TiWO$_{5}$ (space group #31), (100) slab, thickness t = 9.5 Å; HSE03; theoretical E$_{g}$ (direct): 2.671 eV
zinc telluride, (10$\bar{1}$0) slab, ≈7 Å thick, Te → O substitution at the outermost Te sites; GLLB-SC; theoretical E$_{g}$ (direct): 2.063 eV
WMoS$_{2}$Te$_{2}$ (space group #8); r²SCAN+rVV10; theoretical E$_{g}$ (direct): 1.431 eV
SnZnSSe (space group #160), 2D sheet, 1L; MS2; theoretical E$_{g}$ (direct): 2.288 eV
MgCd2ZnS4 (space group Cm), (010) surface, 8.0 Å film; PBEsol; theoretical E$_{g}$ (direct): 2.336 eV
Sn$_{3}$GeSSe$_{7}$ (space group #6), 2D sheet, 2L; PBE0@PBE; theoretical E$_{g}$ (direct): 1.770 eV
Ga$_{2}$AsSb (space group #156), (11$\bar{2}$0) slab, thickness t = 4.2 Å; revPBE+D3(BJ); theoretical E$_{g}$ (direct): 1.605 eV; vs experiment: bulk GaAs0.5Sb0.5 (alloy, F-43m): band gap 0.81 eV
Ga$_{2}$SeS (space group #164); vdW-DF2; theoretical E$_{g}$ (direct): 1.113 eV
InGaTe$_{2}$ (space group #166), (11$\bar{2}$0) slab, thickness t = 8.6 Å; PBE; theoretical E$_{g}$ (direct): 0.382 eV
gallium mononitride, (10$\bar{1}$0) slab, thickness t = 11.0 Å; HSE06@PBE; theoretical E$_{g}$ (direct): 2.850 eV; vs experiment: bulk GaN (P63mc): band gap 3.39 eV (bulk)
Zn$_{2}$SSe (space group #26), (010) slab, thickness t = 6.7 Å; GLLB-SC; theoretical E$_{g}$ (direct): 3.322 eV
MgZnSe$_{2}$ (space group #186), (10$\bar{1}$0) slab, thickness t = 10.8 Å; LDA; theoretical E$_{g}$ (direct): 1.323 eV
Al$_{5}$PAs$_{3}$Sb (space group #44), (010) slab, thickness t = 4.1 Å; HSE06; theoretical E$_{g}$ (direct): 2.153 eV
rhombohedral diindium trioxide, (0001) slab, thickness t = 9.7 Å; PBE+D3; theoretical E$_{g}$ (direct): 1.354 eV; vs experiment: bulk In2O3 (cubic, Ia-3): band gap 2.8 eV (direct)
HfTiS4 (space group P2/m), sheet, 3 layers; PBE+D3(BJ); theoretical E$_{g}$ (direct): 0.288 eV
Al$_{2}$GaAs$_{3}$ (space group #44); r2SCAN; theoretical E$_{g}$ (direct): 1.987 eV
rubidium hexafluoroantimonate (space group #148), (11$\bar{2}$0) slab, thickness t = 11.6 Å; HSEsol; theoretical E$_{g}$ (direct): 7.599 eV
HfZrS$_{2}$Se$_{2}$ (space group #8), 2D sheet, 2L; r2SCAN; theoretical E$_{g}$ (direct): 0.834 eV
lutetium oxide fluoride (space group #166), (0001) slab, thickness t = 18.6 Å; PBEsol+D3(BJ); theoretical E$_{g}$ (direct): 4.808 eV
beta-gallium monosulfide, 2D sheet, 3L; HSE06@PBE; theoretical E$_{g}$ (direct): 2.826 eV; vs experiment: bulk GaS (P63/mmc): smallest direct gap 2.83 eV (single crystal, 298 K, peak position, possibly excitonic, reflection peak)
CuPt-ordered In2SbAs (space group R3m), (11-20) surface, 4.5 Å film; RPBE; theoretical E$_{g}$ (direct): 1.693 eV; vs experiment: InAs0.50Sb0.50 (alloy, zinc blende, F-43m): band gap 0.11 eV (film, 5 K, magneto-infrared transmission)
germanium(IV) selenide (space group #43), (010) slab, thickness t = 21.3 Å; PBE0@PBE; theoretical E$_{g}$ (direct): 3.083 eV; vs experiment: bulk GeSe2 (P21/c): band gap 2.5 eV (crystalline)
AlB2P3 (space group P3m1), (11-20) surface, 6.8 Å film; PBEsol; theoretical E$_{g}$ (direct): 0.750 eV
SnGeO$_{4}$ (space group #65); RPBE; theoretical E$_{g}$ (direct): 0.707 eV
α-titanium nitride bromide; HSE06; theoretical E$_{g}$ (direct): 1.538 eV
wurtzite cadmium(II) telluride (space group #186); PW91; theoretical E$_{g}$ (direct): 0.644 eV; vs experiment: CdTe (P63mc): band gap 1.47 eV (film, UV-Vis absorption)
monoclinic KO$_{3}$Cl (space group #11), (010) slab, thickness t = 8.4 Å; HSE06@PBE; theoretical E$_{g}$ (direct): 6.926 eV; vs experiment: bulk KO3Cl (P21/m): band gap 8.0 eV (reflection and photoemission yield spectra)
InAl2As3 (space group P3m1), (11-20) surface, 6.2 Å film; HSE06@PBE; theoretical E$_{g}$ (direct): 1.158 eV
Na$_{2}$BiSbO$_{4}$ (space group #5), (100) slab, thickness t = 11.8 Å; PBE+D3; theoretical E$_{g}$ (direct): 1.568 eV
dirubidium trisulfide (space group #36), (100) slab, thickness t = 14.7 Å; PBE+D3(BJ); theoretical E$_{g}$ (direct): 1.424 eV
low cristobalite (silicon(IV) oxide); HSE06@PBE; theoretical E$_{g}$ (direct): 7.569 eV; vs experiment: SiO2 (P42/mnm): optical gap 8.75 eV (single crystal, 290 K, optical absorption threshold)
dibismuth tritelluride (space group #166), 2D sheet, 3L; PBE+D3; theoretical E$_{g}$ (direct): 0.424 eV; vs experiment: bulk Bi2Te3 (R-3m): smallest direct gap 0.18 eV